Simulation summary

We ran PBEsol on Zr3Si2 (P4/mbm, #127) and found that its total magnetic moment per atom is 0.00 Bohr magnetons per atom.

When Y2IrO6 (P321, #150) is calculated with r²SCAN, the mass per unit volume is 6.36 g/cc, the formation energy with respect to competing phases is 8 meV atom⁻¹ and the cohesive energy per atom is 6.10 eV/atom.

When NdPdPt2B (P4mm) is calculated with r²SCAN, the modulus of rigidity (G) is 58 GPa and the E is 157 GPa.

When KAgCO3 (potassium silver carbonate) (Ibca, #73) is calculated with r2SCAN+rVV10, the volume is 13.9 Å³/atom. When it is measured, the volume is 14.58 Å³/atom (293 K, diffraction).

When Rb4Mn3F10 (I4/mmm, #139) is calculated with r2SCAN+U, the volume is 16.3 Å³/atom.

When Ta5N6 (P63/mcm) is calculated with r²SCAN, the meta-GGA (r2SCAN) adsorption energy for *H is -1.15 eV.

When CuSbSe (Pnma, #62) is calculated with r²SCAN, the mass per unit volume is 5.90 g/cc, the formation energy with respect to competing phases is 0 meV atom⁻¹, the cohesive energy per atom is 3.16 eV/atom and the electronic DOS g(E_F) is 0.02 per eV per atom.

When ordered Hf0.875Ti0.125O2 (P1, #1) is calculated with HSE06, the formation energy per atom is -3.54 eV/atom.

We ran r²SCAN on BiTa3O9 (P2_1/m, #11) and found that its formation energy per atom is -2.78 eV/atom.

We ran r²SCAN on a V_Mg^{0} center in half-Heusler MgPtSb (Mg-rich) and found that its E_form is 2.36 eV.

When Ge2Te3 (R-3m, #166) is calculated with r2SCAN+rVV10, the modulus of rigidity (G) is 8 GPa and the E is 21 GPa.

When Bi24TaAs7S48 (P1, #1) is calculated with r2SCAN+rVV10, the total magnetic moment per atom is 0.00 Bohr magnetons per atom.